compound & space group & case & functional & remark & top zone-centre optical mode [cm⁻¹] & expt. \\
\hline
TiZn & Pm-3m & at a pressure of 9 GPa & PET-MAD-S 1.6 (machine-learned potential) & without LO-TO splitting & 255 & - \\
AsScSe$_2$Te & - & free-standing 2D crystal, lattice parameters set to ScSbSe$_2$Te values & GGA-PBE & doubtful: differences from other cells or methods may come from unequal k-meshes, smearings or other settings; without LO-TO splitting & 236 & - \\
rutile GeO$_2$ & P4$_2$/mnm & at a pressure of 5 GPa & GGA-PBE & without LO-TO splitting & 816 & GeO2 (rutile-type, P42/mnm) at ambient pressure: highest zone-centre phonon 873 cm⁻¹ (300 K, micro-Raman spectroscopy) \\
h-NSc & - & - & PET-OMat-S (machine-learned potential) & without LO-TO splitting & 492 & NSc (Fm-3m): highest zone-centre phonon 340.7 cm⁻¹ (film, spectroscopic ellipsometry) \\
tetragonal perovskite O$_3$SnSr & - & - & rigid-ion Morse (force field) & without LO-TO splitting & 860 & - \\
Li3N & P6/mmm & - & AM05 & without LO-TO splitting & 687 & - \\
CoFe$_4$Ni$_2$Pt & P4mm & - & EAM (force field) & doubtful: it relaxed to a cell whose proportions differ from the given one's by over 8%; without LO-TO splitting & 281 & - \\
NbTe$_4$W & P-6m2 & - & optB88-vdW & without LO-TO splitting & 245 & - \\
Mo$_3$Ti$_2$V$_3$ & Pmm2 & - & PET-OMat-S (machine-learned potential) & without LO-TO splitting & 278 & - \\
pyrite-type MgTe$_2$ & - & - & GGA-PBE & without LO-TO splitting & 211 & - \\
Cu$_2$S$_6$TeV$_3$ & P-62m & - & vdW-DF-cx & without LO-TO splitting & 494 & - \\
Bi$_2$O$_2$Se & I4/mmm & - & LDA & without LO-TO splitting & 438 & - \\